Q: What does HSE give for trigonal NaCaScBr6 (#149)?
A: The theoretical E_gap is 4.5 eV.

Task: estimate the r²SCAN result for rhombohedral Sr2NF (#166).
Answer: total magnetic moment per atom 0.0 μB per atom

Task: estimate the r²SCAN result for monoclinic Ti(SeO3)2 (#14).
Answer: volume per atom 14 Å^3/atom
Experimentally, it has a volume of 13.75 Å³/atom (diffraction).

Task: estimate the r2SCAN+rVV10 result for CsTaS3 (P63mc).
Answer: volume per atom 27 Å^3/atom